crystal; symmetry; system; experiment; theory; remark; volume per atom [Å³ per atom]
Ge3As4; #176; -; -; PET-MAD-S 1.6 (machine-learned potential); -; 27.1
AlY3O6; #8; -; -; DFT (PBEsol); -; 14.1
Sr4ScNbS8; C2/m; -; -; DFT (PBE); -; 25.5
rock-salt hafnium mononitride; -; -; volume = 11.53 Å³/atom (diffraction); DFT (LDA); -; 11.1
rock-salt tantalum monocarbide; #225; -; volume = 11.04 Å³/atom (diffraction); DFT (r2SCAN); -; 11.1
Ni3Co3Fe2; #69; -; -; DFT (r2SCAN); -; 10.9
Al3In2P2As3; #44; -; -; PET-MAD-S 1.6 (machine-learned potential); -; 24.0
Hg4Cd4S7Se; #6; +1% biaxial strain in the (001) plane; -; Stillinger-Weber (force field); -; 25.6
MoTi3Si4; #6; -; -; PET-MAD-S 1.6 (machine-learned potential); -; 14.5
MoVN2; #194; +1.6% biaxial strain in the (0001) plane; -; MACE-MPA-0 (machine-learned potential); -; 9.6
K2SeBr6 (potassium hexabromoselenate(IV)); #225; at 2 GPa; K2SeBr6 (Fm-3m) at ambient pressure: volume = 30.91 Å³/atom (diffraction); MACE-MPA-0 (machine-learned potential); -; 31.1
SnSSe; P-3m1; -; -; optB88-vdW; -; 25.4
ZnGeN2; Ima2; at 15 GPa; ZnGeN2 (Pna21) at ambient pressure: volume = 11.40 Å³/atom (diffraction); PET-OMat-S (machine-learned potential); -; 11.5
Sn3Ge4Se4Te3; #160; -; -; SevenNet-0 (machine-learned potential); -; 28.0
Cs3YbF6; Fm-3m; -; -; DFT (PBE); -; 25.1
HgCd2STe2; P3m1; -; -; DFT (PBEsol); -; 30.9
MgLiSn; F-43m; -; -; DFT (PBE); -; 22.1
Sc2GaInN4; #82; at 10 GPa; -; DFT (PBEsol); -; 12.9
WReSe4; P-6m2; -; -; optB88-vdW; -; 21.7
cerussite (lead(II) carbonate); #62; -; volume = 13.50 Å³/atom (diffraction); r²SCAN+rVV10; -; 12.9
Ba4Co6WO16; I-4m2; -; -; PBE+U; -; 17.9
Ni4CeGe; #65; -; -; MACE-MPA-0 (machine-learned potential); -; 14.3
Pd2Mn; #62; -; -; CHGNet 0.3.0 (machine-learned potential); doubtful: it relaxed to a cell whose proportions differ from the given one's by over 8%; 15.1
MoW2Si6; #21; +1% biaxial strain in the (001) plane; -; PET-OMat-S (machine-learned potential); -; 13.7
Ti2ZrHfN4; #65; +1.5% biaxial strain in the (001) plane; -; PW91; -; 11.1
rock-salt indium(II) telluride; -; -; volume = 29.22 Å³/atom (diffraction); PET-MAD-S 1.6 (machine-learned potential); -; 30.3
RuTiSr2O6; #123; +1.2% biaxial strain in the (100) plane; -; DFT (r2SCAN); -; 12.3
Au5Co3; #99; -; -; EAM (force field); -; 14.7
NiFeVSi; #119; at 4 GPa; -; PET-OMat-S (machine-learned potential); -; 11.2
Al4Cu3Pt; #123; +3% biaxial strain in the (001) plane; -; EAM (force field); -; 15.2
Ni6MnNb2As4; #31; -; -; DFT (PBE); -; 13.7
Cu2ZnSnS4 (copper zinc tin sulfide); #121; +2.4% biaxial strain in the (100) plane; unstrained Cu2ZnSnS4 (I-4): volume = 20.02 Å³/atom (293 K, diffraction); DFT (r2SCAN); -; 20.1